Calculated properties

PBEsol run on Pb2AlTaO6 (P4/mmm, no. 123) finished: computed smallest direct gap = 1.425 eV
WC run on Pt3NiGeSi3 (Pm, no. 6), under an applied pressure of 4 GPa finished: density of states within about 0.2 eV of the Fermi level = 0.265 states/eV per atom
MACE-MPA-0 (machine-learned potential) run on HfSc3N4 (Pm-3m), +3% uniaxial strain along [001] finished: lowest optical phonon at the zone centre (negative if imaginary) = 123.5 cm⁻¹
PBE run on HfWO5 (Pmn2_1, no. 31), +2% (100) biaxial strain finished: mean electron effective mass = 0.85 m_e
PBE run on rutile tin dioxide, +1% (001) biaxial strain finished: volume = 13.1 Å³/atom; vs expt.: unstrained SnO2 (P42/mnm): volume = 11.91 Å³/atom (diffraction)
MACE-MPA-0+D3(BJ) (machine-learned potential) run on CaMgO4 (P2_1/c, no. 14) finished: formation energy = -2.06 eV/atom
PBEsol run on CsPbI3 (cesium lead iodide) (Pm-3m, no. 221), at the lattice parameters of CsPbBr3 finished: computed smallest direct gap = 0.640 eV
PBEsol run on In2AlAs2Sb (P3m1) finished: elastic constant C44 = 23.48 GPa, Poisson's ratio (Hill average) = 0.297, Vickers hardness (empirical estimate) = 3.804 GPa, longitudinal speed of sound in a polycrystal = 4.123 km/s, transverse speed of sound in a polycrystal = 2.215 km/s, elastic Debye temperature = 241.1 K